Calculated properties

tetragonal potassium tantalum selenide K3TaSe4 (I-42m) by GGA-PBEsol → ΔHf -0.98 eV/atom
monoclinic MgHgZn8Se6Te4 (C2) by r2SCAN meta-GGA → me* 0.12 mₑ
tetragonal Au9AgIn2 intermetallic (I4/mmm), I4/mmm order with 67% unlike pairs by r2SCAN meta-GGA → ΔHf -0.10 eV/atom
orthorhombic CoNi4Ag3 intermetallic (Cmmm) by DFT-LDA → cell volume per atom 12.3 Å^3/atom
triclinic C4H5N3O2 (P1) by r²SCAN+D3(BJ) (remark: doubtful) → me* 2.65 mₑ
Pd7Pb (Fm-3m) by PBEsol+DMFT → maximum long-time d-shell magnetic moment in the paramagnetic phase 0.081 μB, largest equal-time local magnetic moment of any d shell 0.711 μB, quasiparticle mass enhancement 1.139
triclinic C31H27NO (P1), -1.2% biaxial strain in the (100) plane by rVV10 → unit-cell parameter a 7.194 angstrom, lattice parameter b 9.187 angstrom, unit cell dimension c 18.03 angstrom, density 1.312 g/cm^3, mean NN distance 1.142 angstrom, shortest N–neighbor distance in the first coordination shell 1.474 angstrom; vs lab value: C31H27NO (P1): a = 7.284, b = 9.462, c = 18.426 Å (single crystal, single-crystal X-ray diffraction, on the paper's own axes)
trigonal Pt3SSe5 (P31m) by HSE06+D3(BJ) → calculated VBM–CBM gap 0.17 eV
tetragonal Ca5Au4Pb intermetallic (P4/mmm) by SevenNet-0 (machine-learned potential) → ΔHf -0.76 eV/atom
Li7Ag2 (P-31m) by BEEF-vdW → density of states N(E) averaged over approximately EF ± 0.2 eV 0.378 states/eV per atom
trigonal magnesium cadmium zinc sulfide MgCd3Zn2S6 (P3m1), on the lattice of MgCd3Zn2Se6 by PET-OMAD-S+D3(BJ) (machine-learned potential) → K0 36 GPa
BaSrZn2Sn2 (P-3m1) by SCAN (remark: doubtful: it includes the strain energy of another functional's geometry) → ΔHf -0.62 eV/atom
C16 Al2Cu, +2.4% biaxial strain in the (100) plane by HSE06 hybrid DFT → cell volume per atom 15.1 Å^3/atom; vs lab value: unstrained Al2Cu (I4/mcm): volume 14.96 Å³/atom (diffraction)
MoN (Pnma), -1.6% uniaxial strain along [001] by GGA-PBEsol → density of states N(E) averaged over approximately EF ± 0.2 eV 0.418 states/eV per atom, elastic strain energy 3.513 meV atom⁻¹, uniaxial stress (tension positive) -7.205 GPa
rhombohedral Ag3Ru4 intermetallic (R-3m), +2% biaxial strain in the (0001) plane, other dimensions held by TM → density of states N(E) averaged over approximately EF ± 0.2 eV 0.994 states/eV per atom
Ta2NbGa2 (P4/mbm) by r2SCAN meta-GGA → elastic stiffness constant C33 290.0 GPa, elastic stiffness constant C44 144.2 GPa, Poisson's ratio from the Hill-averaged bulk and shear moduli 0.253, polycrystalline longitudinal elastic wave velocity vl 5.373 km/s, polycrystalline shear wave velocity 3.090 km/s, ΘD (elastic) 401.0 K
Hf2ZrS5Se (P3m1) by r²SCAN+D3(BJ) → density 5.559 g/cm^3, mean NN distance 2.558 angstrom, unit-cell parameter a 3.657 angstrom, unit cell dimension c 17.73 angstrom, mean Zr-site bond distance (CN = 6) 2.560 angstrom
orthorhombic GaAlPAs (Pmm2), +2.25% biaxial strain in the (100) plane by GGA-PBEsol (remark: doubtful) → static k value 13.1
tetragonal Sr2CuFeO3S (P4/nmm) by MGGAC → magnetic moment per atom 0.61 μB/atom
triclinic Pb4Cu4TeSSe4 (P-1), -2.4% biaxial strain in the (100) plane by HSE06 hybrid DFT → calculated VBM–CBM gap 0.27 eV
monoclinic NbOBrI2 (C2/m), at 1 GPa by HSE06+D3 → unit-cell parameter a 13.94 angstrom, lattice parameter b 3.819 angstrom, unit cell dimension c 12.06 angstrom, density 5.180 g/cm^3, mean NN distance 2.355 angstrom, shortest Nb–neighbor distance in the first coordination shell 1.914 angstrom
monoclinic C10H10Cl4N2Pt (C2/m), at 2 GPa by rVV10 → calculated VBM–CBM gap 0.84 eV
CoCuSn3 (P63mc) by vdW-DF-C09 → cell volume per atom 19.4 Å^3/atom
Sc2InTe (P63/mmc) by r²SCAN+rVV10 → cell volume per atom 25.3 Å^3/atom
orthorhombic BaMg2Pd intermetallic (Cmcm) by PET-OMat-S (machine-learned potential) → G_VRH 18.51 GPa, VRH-averaged elastic modulus E 46.84 GPa, Poisson's ratio from the Hill-averaged bulk and shear moduli 0.265, polycrystalline longitudinal elastic wave velocity vl 3.642 km/s, polycrystalline shear wave velocity 2.058 km/s, ΘD (elastic) 225.1 K
monoclinic thallium yttrium bismuth sulfide Tl2YBiS4 (P2/m), on the lattice of K2YBiS4 by r2SCAN meta-GGA → K0 50 GPa
Nb2TaVSi4Sb4 (I4mm), on the lattice of Nb2TaVGe4Sb4 by r2SCAN meta-GGA → density of states N(E) averaged over approximately EF ± 0.4 eV 0.252 states/eV per atom
Sr2MgBr6 (C2/m) by rev-vdW-DF2 → calculated VBM–CBM gap 3.24 eV
orthorhombic NbAu5 intermetallic (Cmmm), +2% biaxial strain in the (001) plane, other dimensions held by GGA-PBEsol → calculated VBM–CBM gap 0.00 eV
orthorhombic Mg8SeTe7 (Pmm2), +4.5% uniaxial strain along [010] by r²SCAN0 → calculated direct band gap 3.852 eV
tetragonal Ti3Fe2Pd intermetallic (P4/mmm), +1% biaxial strain in the (001) plane by SG4 → calculated VBM–CBM gap 0.00 eV
C20H28F2O4 (P21/c) by r²SCAN+D3(BJ) → static k value 2.7